DFT results

WC gives the zirconium aluminum gallium nitride Zr6AlGa2N3 [C2/m, No. 12] a volume of 16.0 Å³/atom.
MACE-MPA-0 (machine-learned potential) predicts that the barium strontium copper oxide Ba3SrCu2O6 [C2, No. 5] has a volume of 16.9 Å³/atom.
GGA-PBEsol gives the strontium cobalt platinum oxide Sr2CoPtO6 [I4/m, No. 87] a volume of 11.7 Å³/atom.
Experimentally, Pt (Fm-3m) has a volume of 15.08 Å³/atom (diffraction). SevenNet-l3i5 (machine-learned potential) predicts that fcc Pt has a volume of 15.7 Å³/atom.
MACE-MPA-0 (machine-learned potential) predicts that Zn2Hg2S3Te [P3m1, No. 156] has a volume of 25.5 Å³/atom.
GGA-PBEsol gives TiAgAl3 intermetallic [P3m1, No. 156] a volume of 17.8 Å³/atom.
GGA-PBEsol gives Rb2ReBr6 [Fm-3m] (remark: not the ground state) a volume of 31.6 Å³/atom.
HISS predicts that Nb6AgHg3 intermetallic [Amm2, No. 38] has a volume of 18.6 Å³/atom.
r²SCAN gives the rubidium scandium mercury bromide RbScHgBr6 [P312, No. 149] a volume of 36.9 Å³/atom.
MACE-MPA-0 (machine-learned potential) predicts that V3BC [Cmcm, No. 63] has a volume of 10.1 Å³/atom.
r²SCAN gives the manganese nickel vanadium oxide MnNiV2O7 [C2, No. 5] (remark: not the ground state) a volume of 12.0 Å³/atom.
r²SCAN gives the gold tin titanium telluride Au2SnTiTe4 [Fmm2, No. 42] a volume of 32.8 Å³/atom.
GGA-PBEsol predicts that the hafnium iridium germanide HfIr3Ge4 [Pm, No. 6] has a volume of 16.3 Å³/atom.
GGA-PBEsol gives La2PtNiZn4 intermetallic [Amm2, No. 38] a volume of 18.7 Å³/atom.
rev-vdW-DF2 predicts that Pd2SeS3 [P2_1, No. 4] (remark: doubtful: it relaxed to a cell whose proportions differ from the given one's by over 8%) has a volume of 19.8 Å³/atom.
mBEEF gives InAlCoZr3Hf3 [P-6, No. 174] a volume of 20.0 Å³/atom.